With rev-vdW-DF2, we obtain for N2IO6Br (P1) an average volume per atom of 18.4 Å^3/atom. Calculations on GaVRh2 (Fm-3m) with DFT (r2SCAN) yield an average volume per atom of 13.7 Å^3/atom. With DFT (r2SCAN), we obtain for GdSn5P4 (R-3m) an average volume per atom of 24.4 Å^3/atom. Calculations on VTiRb2Cl6 (P-3m1) with r2SCAN+U+rVV10 yield an average volume per atom of 26.0 Å^3/atom. In the lab, Ti2O9P2 (P-1) shows a volume of 14.88 Å³/atom (diffraction). With DFT (r2SCAN), we obtain for Ti2O9P2 (I4/m) an average volume per atom of 17.5 Å^3/atom. When GaO2H (Pnma) is measured, the volume is 8.21 Å³/atom (303 K, diffraction). With DFT (r2SCAN), we obtain for GaO2H (Pca21) an average volume per atom of 7.9 Å^3/atom. When Cr4FeCuS8 (F-43m) is measured, the volume is 17.36 Å³/atom (diffraction). With DFT-PBE, we obtain for spinel Cr4FeCuS8 an average volume per atom of 17.2 Å^3/atom. Calculations on CdLu3 (P63/mmc) with DFT (r2SCAN) yield an average volume per atom of 26.3 Å^3/atom. Calculations on TiCu2K2Se4 (P42/mcm) with DFT-PBE yield an average volume per atom of 25.3 Å^3/atom. Calculations on Pb2K2Si2O7 (P-3) with DFT-PBE yield an average volume per atom of 17.2 Å^3/atom. In the lab, CsGaCl4 (Pnma) shows a volume of 32.73 Å³/atom (diffraction). With optB86b-vdW, we obtain for CsGaCl4 (Pmn21) an average volume per atom of 33.3 Å^3/atom. Calculations on LuBa2F7 (P-1) with DFT (r2SCAN) yield an average volume per atom of 16.5 Å^3/atom.